Computed values

According to GFN1-xTB (tight binding), palladium (space group Fm3̄m, #225) ((111) biaxial strain, ε = +0.75%) has an atomic volume of 15.9 Å3/atom. In the lab, unstrained Pd (Fm-3m) shows a volume of 14.71 Å³/atom (diffraction).